Simulation summary

| crystal | symmetry | case | functional | result | experimental value |
|---|---|---|---|---|---|
| CdSc<sub>2</sub>S<sub>4</sub> | Fd-3m | - | hybrid DFT (HSE06) | calculated smallest valence-to-conduction band gap at the same k-point 2.000 eV | band gap = 2.3 eV (spinel) |
| boron monophosphide | P6<sub>3</sub>/mmc | - | optB88-vdW | stiffness matrix element C44 6.80 GPa; Poisson's ratio (Voigt–Reuss–Hill average) 0.227 | BP (F-43m): Poisson's ratio = 0.15 (polycrystal, derived from nanoindentation modulus and X-ray bulk modulus) |
| B<sub>2</sub>CS | P3m1 | - | GW (G0W0 from PBE) | calculated E<sub>gap</sub> 2.34 eV | - |
| In<sub>6</sub>BP<sub>5</sub>As<sub>2</sub> | I4mm | - | DFT (r2SCAN) | density of states N(E) averaged over approximately E<sub>F</sub> ± 0.4 eV 0.325 states/eV per atom | - |
| NbTaTi<sub>2</sub>N<sub>4</sub> | R3m | (0001)-plane biaxial strain: -0.8% | DFT (r2SCAN) | calculated E<sub>gap</sub> 0.00 eV | - |
| Fe<sub>4</sub>CdP<sub>4</sub>S | I4/mmm | - | DFT (PBEsol) | cell volume per atom 17.1 A^3/atom | - |
| MoTaS<sub>4</sub> | - | sheet, under an in-plane biaxial strain of +4.5% | DFT (PBE) | density of states N(E) averaged over approximately E<sub>F</sub> ± 0.2 eV 0.393 states/eV per atom; E(ε) − E(0) 55.93 meV atom⁻¹; mean in-plane 2D stress (positive = tensile) 5.891 N/m | - |
| MgCuO2 | Amm2 | - | PET-OMat-S (machine-learned potential) | Debye temperature (elastic) 518.7 K | - |